PET-MAD-S 1.6 (machine-learned potential) predicts that La2Pt4Ga3Al3 (P6/mmm) has a G_Hill of 51.31 GPa, a Hill Young's modulus EH of 132.7 GPa, a single-crystal elastic constant C11 of 165.8 GPa, a single-crystal elastic constant C12 of 69.00 GPa, a single-crystal elastic constant C13 of 67.75 GPa and a single-crystal elastic constant C33 of 232.9 GPa.
DFT (LDA) gives the (110) surface of CsCl-type LaHg (Pm-3m) (13.8 Å film) (remark: doubtful: it includes the strain energy of another functional's geometry) a surface energy per unit area of 0.9 J m-2.
DFT-PBE predicts that Cd3SSe2 (Imm2) has an atomic volume of 29 Å³ per atom.
DFT-PBE predicts that AgCoAlO3 (Imm2) (remark: not the ground state) has a total magnetic moment per atom of 0.5 μB/atom.
DFT-PBEsol gives a FeCo2Pt(1 1 0) slab (Pmmm) (film thickness 8.4 Å) a work function Φ of 5.2 eV.
DFT (LDA) predicts that a Cu-on-Mg substitution in MgPd5P (P4/mmm) (sublattice concentration 1/4) has a density of states N(E) averaged over approximately EF ± 0.4 eV of 0.399 states/eV per atom.
DFT-r2SCAN gives SrCu2O2 (I4_1/amd) a unit-cell edge length a of 5.458 Å and a unit-cell parameter c of 9.842 Å. Measurements on it find a = 5.469, c = 9.826 Å (powder).
DFT (LDA) predicts that a neutral vacancy on the O sublattice in rutile GeO2 (24-atom host supercell, Ge-rich regime) (remark: doubtful: it includes the strain energy of another functional's geometry) has a formation energy E_f of 2.1 eV.